Simulation summary

With PBEsol+D3(BJ), we obtain for Cu5Si (space group Cmmm) a computed band gap E_g of 0.00 eV. Experimentally, MgSiAs2 (I-42d) has an optical gap of 1.83 eV (at an unstated temperature). With HSE, we obtain for chalcopyrite MgSiAs2 a computed band gap E_g of 1.84 eV. As measured, AgInS2 (phase not stated) has a band gap of 1.9 eV (300 K, thermal gap). Calculations on AgInS2 (space group C2/m) with r²SCAN yield a computed band gap E_g of 1.42 eV. Calculations on 1T-SiTe2 (+2% strain along the [11-20] axis, no transverse cell relaxation) with rVV10 yield a computed band gap E_g of 0.00 eV. With GGA-PBEsol, we obtain for Si2TeS3 (space group C2) a computed band gap E_g of 2.01 eV. Calculations on NaHCl2 (space group Pnnm) with HSE yield a computed band gap E_g of 7.01 eV. With TM, we obtain for InGaAl2P4 (space group P-42m) (+1.6% uniaxial strain along [001]) a computed band gap E_g of 1.56 eV. Calculations on MgFePt2 (space group P4/mmm) with r²SCAN+SOC yield a computed band gap E_g of 0.00 eV.